With PBEsol, we obtain for monoclinic aluminium niobate in C2/m, No. 12 a volume of 12 Å3/atom.
With MACE-MPA-0 (machine-learned potential), we obtain for rhombohedral lithium indium oxide in R-3m, No. 166 a shear modulus (VRH average) of 42.75 GPa, an E_Hill of 111.4 GPa, an elastic stiffness coefficient c11 of 219.6 GPa, an elastic stiffness coefficient c12 of 78.11 GPa, an elastic stiffness coefficient c13 of 34.90 GPa and an elastic stiffness coefficient c33 of 143.0 GPa.
Calculations on tetragonal BaCu2O2 in I41/amd, No. 141 (applied [001]–[100] shear of +2.25%) with PBEsol yield a calculated lowest direct band-gap energy E_dir of 1.228 eV.
Calculations on LaAlSn in P-6m2 with r2SCAN (remark: without LO-TO splitting) yield an ω_max(Γ) of 309 cm⁻¹.
With HSE06, we obtain for orthorhombic CsRb3Sb2F10 in Amm2, No. 38 a calculated band gap Eg of 6.1 eV.
With PBEsol, we obtain for rhombohedral HgInPTe in R3m, No. 160 ((10-10) plane strained biaxially by +3%) a lowest q = 0 optical phonon frequency ν_opt (minus sign if imaginary) of 32.94 cm⁻¹.
As measured, unstrained BiVO4 (I41/amd) has a volume of 14.63 Å³/atom (diffraction). With LDA, we obtain for tetragonal zircon BVO ((001) plane strained biaxially by +1.6%) a volume of 14 Å3/atom.
With r2SCAN+rVV10, we obtain for FePt5 in Cmmm an electronic density of states near the Fermi level (within about 0.2 eV) of 0.728 states/eV per atom, a spin polarization around the Fermi energy of -14.01 % and a maximum atom-resolved spin moment of 3.559 μB.